DFT results

Within DFT-HSE06, Ba2 O8 Sn3(110) surface (C2/m) (t_film = 11.4 Å) is found to have a specific surface energy of 0.8 J m⁻².

Within r²SCAN+rVV10, Co2 Cr1 Fe1 (P4/mmm) (remark: doubtful) is found to have an average DOS within approximately ±0.4 eV of the Fermi level of 0.618 states/eV per atom, a degree of spin polarisation around EF of -85.79 % and a maximum local spin moment of 3.132 Bohr magnetons.

Within DFT-HSE06, the (100) surface of CaNiO3 (I4/mcm) (5.0 Å film) (remark: doubtful) is found to have an electron affinity (EA) of 5.5 eV.

Within vdW-DF2, a neutral Ga vacancy (site 1 of 3) in In2Ga3Al2Sb7 (Imm2) (28-atom cell, from the pure elements) (remark: doubtful) is found to have a defect formation enthalpy ΔHf of 1.8 eV.

Within DFT-HSE06, a Sn substitutional on Zn (Sn_Zn) in stannite Cu2ZnGeS4 (I-42m) (on 1 of 4 sublattice sites) (remark: doubtful: it includes the strain energy of another functional's geometry) is found to have a substitution energy of 2.4 eV.

Within DFT-r2SCAN, Ge1 Ni1 Sr2(11-20) surface (R3m) (t_film = 10.5 Å) is found to have a specific surface energy of 0.7 J m⁻².

Within HSE03, BaGd2PdO5 (P4/mbm) is found to have a computed band gap of 3.8 eV.

Within DFT (LDA), Br4 I2 K2 Ta1 (I4/mmm) is found to have a computed band gap of 0.0 eV.

Br1 Cl1 P2 Sr4 (P2/m) was studied in DFT-PBEsol, where its Voigt–Reuss–Hill shear modulus equals 20.57 GPa, its E_Hill equals 51.21 GPa, its isotropic Poisson ratio (VRH) equals 0.245, its vL (polycrystal) equals 4.079 km s⁻¹, its polycrystalline transverse sound velocity equals 2.371 km s⁻¹ and its elastic Debye temperature θD equals 252.2 K.

KGaS2 (Pna21) was studied in DFT-PBEsol, where its atomic volume equals 25 Å³/atom.

Within SCAN+rVV10, CaIrGaSn (Cmc21) is found to have a computed band gap of 0.0 eV.

Within MVS, Sn7 Y3(010) surface (Cmmm) (t_film = 13.1 Å) is found to have an average DOS within approximately ±0.2 eV of the Fermi level of 0.569 states/eV per atom.

Within DFT-PBEsol, B-Ta2O5(001) surface (t_film = 5.4 Å) is found to have a computed minimum direct band gap of 2.700 eV. When bulk Ta2O5 (Amm2) is measured, the band gap is 4.0 eV (powder, diffuse reflectance).

A neutral vacancy on the Mo sublattice (V_Mo) (next to 2 C and 1 N) in C1 Mo2 N1 Ru2 (Pm) (36 atoms/cell) was studied in DFT-PBEsol (remark: doubtful: it relaxed to a cell whose proportions differ from the given one's by over 8%), where its average DOS within approximately ±0.4 eV of the Fermi level equals 0.654 states/eV per atom.

Within DFT-r2SCAN, Al3 In2 P3 S3 (Pmm2) is found to have a formation energy per atom of -0.8 eV/atom.

An ultrathin sheet of S6 Se4 Sn5 (C2/m) (number of layers: 1) was studied in HISS, where its computed band gap equals 2.1 eV. As measured, bulk SnS1.2Se0.8 (alloy, P-3m1) has an optical gap of 1.71 eV (300 K, piezoreflectance).